PtAg₅ (#65)
functional: SevenNet-0 (machine-learned potential)
cell volume per atom: 17.5 Å³/atom

RhCdTlCl₆ (#149)
functional: PET-OMAD-S (machine-learned potential)
cell volume per atom: 27.4 Å³/atom

Au₃Y₂Si (#166)
functional: PET-OMat-S (machine-learned potential)
cell volume per atom: 20.3 Å³/atom

half-Heusler RuTaSb
functional: r2SCAN meta-GGA
cell volume per atom: 19.4 Å³/atom

GeSi₂ (#119), -2% biaxial strain in the (001) plane
functional: GFN1-xTB (tight binding)
cell volume per atom: 22.3 Å³/atom

In₂O (#186)
functional: DFT (PBEsol)
cell volume per atom: 19.2 Å³/atom

WTi₄ (#166)
functional: DFT-LDA
cell volume per atom: 15.8 Å³/atom

NbIr3 (Pm-3m), +3% uniaxial strain along [110]
functional: r²SCAN+D3(BJ)-ATM
cell volume per atom: 15.0 Å³/atom
lab value: unstrained NbIr3 (Pm-3m): volume 14.75 Å³/atom (diffraction)

CdSiBi₂ (#122)
functional: DFT (PBEsol)
cell volume per atom: 33.0 Å³/atom

Fr2AgAsCl6 (Fm-3m), +2.4% biaxial strain in the (001) plane
functional: r²SCAN+rVV10
cell volume per atom: 29.0 Å³/atom

PbAl₄ (#87)
functional: MACE-MPA-0 (machine-learned potential)
cell volume per atom: 20.2 Å³/atom

Cd₂YCa (#225)
functional: r²SCAN+SOC
cell volume per atom: 26.6 Å³/atom

TiNb2Pt (P42/mmc)
functional: DFT (PBEsol)
cell volume per atom: 16.5 Å³/atom

Ag₃Sc₂ (#139), at 10 GPa
functional: DFT (PBEsol)
cell volume per atom: 17.1 Å³/atom

ordered Sn₀.₁₂₅Ge₀.₁₂₅Si₀.₇₅ (#25), at 4 GPa
functional: MS2
cell volume per atom: 21.1 Å³/atom

GaInScLu₂N₅ (#44)
functional: DFT (PBEsol)
cell volume per atom: 11.9 Å³/atom